At the r²SCAN level, CrIr$_{3}$ (Pm$\bar{3}$m, #221) shows a magnetic moment of 0.35 μB per atom.

At the vdW-DF-C09 level, the (001) surface of CaCrO3 (Pnma) (10.5 Å film) (remark: not the ground state) shows a magnetic moment of 0.40 μB per atom.

According to HSE, a ScHfCoZn(110) slab (P4mm, #99) (slab thickness = 4.5 Å) has a magnetic moment of 0.01 μB per atom.

At the GGA-PBEsol level, a PuIn(101) slab (P4/mmm, #123) (slab thickness = 10.5 Å) shows a magnetic moment of 2.88 μB per atom.

At the PBEsol+SOC level, a (0001)-cut slab of CoPd (approximately 8 Å thick, {111} in cubic notation) shows a magnetic moment of 1.03 μB per atom.

According to HISS, a Tl$_{2}$MnSnTe$_{4}$(100) slab (I$\bar{4}$2m, #121) (slab thickness = 8.4 Å) (remark: not the ground state) has a magnetic moment of 0.62 μB per atom.

According to HSE, FePtNi$_{2}$ (I4/mmm, #139) has a magnetic moment of 1.34 μB per atom.

According to WC, a MoCr$_{3}$Rh$_{4}$(100) slab (I4/mmm, #139) (slab thickness = 9.3 Å) (remark: not the ground state; doubtful) has a magnetic moment of 0.29 μB per atom.

According to GGA-PBEsol, the (001) surface of Fe2Co3Ni4 (C2/m) (10.5 Å film) has a magnetic moment of 1.45 μB per atom.

According to r²SCAN, Ni$_{3}$Cu (P4/mmm, #123) has a magnetic moment of 0.48 μB per atom.

At the TM level, Cr2Ag2SbS6 (C2/m) shows a magnetic moment of 0.45 μB per atom.

According to BEEF-vdW, FeSeO4 (Pmn21) (remark: not the ground state) has a magnetic moment of 0.67 μB per atom.

At the r²SCAN level, the (11-20) surface of GdCuO2 (R-3m) (7.2 Å film) shows a magnetic moment of 1.75 μB per atom.

According to GGA-PBEsol, a (10$\bar{1}$0)-cut slab of Fe$_{6}$Co$_{5}$Ni (approximately 10 Å thick, {211} in cubic notation, with molybdenum replacing the outermost iron) (remark: doubtful: the cells may differ in a second way, such as a distortion that only some of them made, so their differences needn't come from the stated change) has a magnetic moment of 1.49 μB per atom.

At the TM level, FePtTe4 (#10) shows a magnetic moment of 0.13 μB per atom.

At the r²SCAN level, FeW$_{3}$B$_{4}$ (Pc, #7) shows a magnetic moment of 0.32 μB per atom.

According to HSE03, a (001)-cut slab of calcium ruthenium trioxide (~8 Å thick, outermost O replaced by S) has a magnetic moment of 0.27 μB per atom.

At the BEEF-vdW level, UCoGe (Pnma, #62) shows a magnetic moment of 0.48 μB per atom. Measurements on it find a saturation moment per atom of 0.02333 μB (orthorhombic TiNiSi-type, 2 K, magnetization).

According to GGA-PBEsol, MnAl3 (P42/mnm) has a magnetic moment of 0.25 μB per atom.

According to HISS, KY2MnO5 (Immm) has a magnetic moment of 0.44 μB per atom.

At the r²SCAN level, LaCeCuO$_{4}$ (Cmcm, #63) shows a magnetic moment of 0.08 μB per atom.

According to r²SCAN, a MnFe$_{2}$Ga(010) slab (Immm, #71) (slab thickness = 10.0 Å) has a magnetic moment of 2.22 μB per atom.

At the PBEsol+U+SOC level, PrVO$_{3}$ (Pm$\bar{3}$m, #221) shows a magnetic moment of 0.43 μB per atom.

At the HISS level, a Co$_{5}$NiGa$_{6}$(010) slab (Cmmm, #65) (slab thickness = 6.0 Å) shows a magnetic moment of 0.74 μB per atom.

At the GGA-PBEsol level, a MnCoPt$_{2}$Ni$_{2}$(001) slab (P2/m, #10) (slab thickness = 6.3 Å) shows a magnetic moment of 1.25 μB per atom.

According to HISS, Tl$_{2}$MnSiSe$_{4}$ (I$\bar{4}$2m, #121) (remark: not the ground state) has a magnetic moment of 0.62 μB per atom.

According to GGA-PBEsol, the (001) surface of PdNi (C2/m) (8.6 Å film) has a magnetic moment of 0.53 μB per atom.

According to GGA-PBEsol, the (110) surface of Pt4NiAg (P4/mmm) (5.8 Å film) has a magnetic moment of 0.19 μB per atom.

At the rMS-RPBEl level, a Fe$_{2}$PtAu(110) slab (P4/mmm, #123) (slab thickness = 5.7 Å) shows a magnetic moment of 1.72 μB per atom.

According to r²SCAN, a (0001)-cut slab of MgFe$_{6}$Ge$_{4}$ (about 13 Å thick, orientation given in the ordered crystal's axes, with silicon in place of the outermost germanium) has a magnetic moment of 1.28 μB per atom.

According to LDA+U+SOC, lead ferrotantalate (I4/m, #87) (remark: not the ground state) has a magnetic moment of 0.50 μB per atom.

According to r²SCAN, the (001) surface of WIrCo2 (Cmcm) (8.3 Å film) has a magnetic moment of 0.47 μB per atom.